Sn5MgO6 in P4mm by rev-vdW-DF2 → formation enthalpy -1.61 eV/atom
Co3O2F4 in Pmn21 by RPBE (remark: not the ground state; doubtful: it includes the strain energy of another functional's geometry) → formation enthalpy -1.41 eV/atom
Ba2PbHf3O9 in P4/mmm by DFT (LDA) (remark: doubtful: it includes the strain energy of another functional's geometry) → formation enthalpy -3.45 eV/atom
NbWMo2Si8 in I-4m2 by PET-OMAD-S (machine-learned potential) → formation enthalpy -0.55 eV/atom
Pb4Cd4S7Se in Cm by DFT (PBE) (remark: doubtful: it includes the strain energy of another functional's geometry) → formation enthalpy -0.49 eV/atom
AgAlPt2F12 in P-1 by WC (remark: doubtful: it includes the strain energy of another functional's geometry) → formation enthalpy -1.79 eV/atom
Ba10InAl10Sb in Pmm2 by MACE-MPA-0 (machine-learned potential) → formation enthalpy -0.35 eV/atom
YInAl2N4 in P2/m by PET-OMAD-S (machine-learned potential) → formation enthalpy -0.97 eV/atom
NiPt in Pm-3m by MACE-MPA-0 (machine-learned potential) → formation enthalpy -0.01 eV/atom; vs experiment: NiPt (P4/mmm): formation enthalpy -19 kJ/mol (298 K, calorimetry)
K4AsI in I4/mmm by DFT (PBE) → formation enthalpy -0.62 eV/atom
In5Ga2PAs6 in R3m by PET-OMAD-S (machine-learned potential) → formation enthalpy -0.21 eV/atom
antiferrodistortive SrTiO3 by DFT (PBEsol) (remark: doubtful: it includes the strain energy of another functional's geometry) → formation enthalpy -3.23 eV/atom; vs experiment: SrTiO3 (Pm-3m): formation enthalpy -1671 kJ/mol (298 K, Kubaschewski's thermochemical tables)
ordered Zn0.75Hg0.25Te in R3m by MACE-MPA-0 (machine-learned potential) → formation enthalpy -0.40 eV/atom
MnNbS4 in P-6m2 by PBE+D3(BJ) (remark: not the ground state) → formation enthalpy -0.86 eV/atom
NbMoS4 in Pm by LAK (remark: doubtful: it includes the strain energy of another functional's geometry) → formation enthalpy -1.03 eV/atom
Pb2TiSnO6 in P4/mmm by DFT (LDA) → formation enthalpy -2.19 eV/atom
ordered Ta0.25Nb0.75N in P-6m2 by PET-OMAD-S (machine-learned potential) → formation enthalpy -1.35 eV/atom
ordered Cs0.5Li0.5PbCl3 in P4/mmm by PET-MAD-S 1.6 (machine-learned potential) → formation enthalpy -1.52 eV/atom
V2S3Te in P3m1 by PBE+D3(BJ) → formation enthalpy -0.81 eV/atom
Sc2AlY3N6 in P2/m by rSCAN (remark: doubtful: it includes the strain energy of another functional's geometry) → formation enthalpy -1.81 eV/atom
KBiF4 in Cmmm by RPBE → formation enthalpy -2.63 eV/atom
ordered PbS0.4Se0.4Te0.2 in I-4m2 by WC (remark: doubtful: it includes the strain energy of another functional's geometry) → formation enthalpy -0.26 eV/atom
Ga4Al2P3As3 in P3m1 by PET-OMat-S+D3(BJ) (machine-learned potential) → formation enthalpy -0.38 eV/atom
InGaAlN3 in Cc by MACE-MPA-0 (machine-learned potential) → formation enthalpy -0.63 eV/atom
ordered CaZr0.5Ti0.5O3 in Pmm2 by DFT (PBEsol) → formation enthalpy -3.25 eV/atom
Pd2Si in P63/mmc by PET-MAD-S 1.6 (machine-learned potential) → formation enthalpy -0.53 eV/atom; vs experiment: Pd2Si (P-62m): formation enthalpy -240.2 kJ/mol, or -0.8297 eV/atom
ordered YIn1.5Ga0.5N3 in Cm by vdW-DF-cx (remark: doubtful: it includes the strain energy of another functional's geometry) → formation enthalpy -0.60 eV/atom
CSi2O6 in C222 by DFT (PBE) → formation enthalpy -2.08 eV/atom
Pt2PdNiSi4 in Pm by PET-OMat-S (machine-learned potential) → formation enthalpy -0.58 eV/atom
ordered Ta0.75Nb0.25P in P3m1 by DFT (r2SCAN) → formation enthalpy -0.18 eV/atom
HfCoSi in F-43m by SevenNet-l3i5 (machine-learned potential) → formation enthalpy -0.70 eV/atom
LiBiSe2 in P4mm by DFT (PBE) → formation enthalpy -0.66 eV/atom